First-principles data

Within HSE06@PBE, Al1 Ga3 P4 (#111) (with +2.4% equibiaxial strain applied parallel to (001)) is found to have a computed largest gap near E<sub>F</sub> of 1.898 eV and a computed occupied-unoccupied gap of 1.898 eV. Cu substituting for Zn in ZnCr2O4 (I41/amd) (1 in 4) was studied in PBEsol, where its substitution energy E<sub>sub</sub> equals 1.83 eV. CoNi2RuSi8 (P4/mmm) was studied in MS2, where its electronic density of states near the Fermi level (within about 0.4 eV) equals 0.265 states/eV per atom. Within PBEsol, Br3 I3 Rb2 Sn1 (#42) is found to have a density of 4.416 g cm⁻³, a mean distance to the closest neighbouring atom of 2.984 Å, a lattice parameter a of 10.88 Å, a b-axis length of 11.23 Å, a c lattice constant of 11.20 Å and a mean interatomic distance between rubidium and its 12 nearest neighbouring atoms of 3.927 Å. Ge1 O4 Sn1 (#119) was studied in AM05 (remark: doubtful: it includes the strain energy of another functional's geometry), where its formation energy per atom equals -1.41 eV/atom. the (110) Co1 Mn1 V2 surface (#123) (4.0 Å thick film) was studied in vdW-DF-cx, where its electronic density of states near the Fermi level (within about 0.2 eV) equals 0.951 states/eV per atom and its maximum local spin moment equals 0.004 μ_B. Br6 K2 W1 (#225) was studied in PBE, where its volume per atom equals 32.7 Å^3/atom. Within PBEsol, Fe2SeTe (P-6m2) is found to have an elastic stiffness constant C<sub>12</sub> of 56.96 GPa, an elastic stiffness constant C<sub>13</sub> of 56.61 GPa, an elastic stiffness constant C<sub>33</sub> of 187.0 GPa and an elastic stiffness constant C<sub>44</sub> of 36.91 GPa. Within LDA, a 2D sheet of Br1 Cl1 N2 Ti2 (#25) (thickness 1 layer) is found to have a directionally averaged hole effective mass (harmonic mean) of 0.169 m_e. In experiments on Ca (Fm-3m), the volume is 43.63 Å³/atom (299 K, diffraction). α-calcium metal was studied in PBE, where its volume per atom equals 42.2 Å^3/atom. Within PBE, the (110) Hf1 Ru2 Sc1 surface (#123) (9.1 Å thick film) is found to have a WF of 4.18 eV. C1 Si3 Ti5 (#193) was studied in PBEsol, where its electronic density of states near the Fermi level (within about 0.4 eV) equals 0.565 states/eV per atom.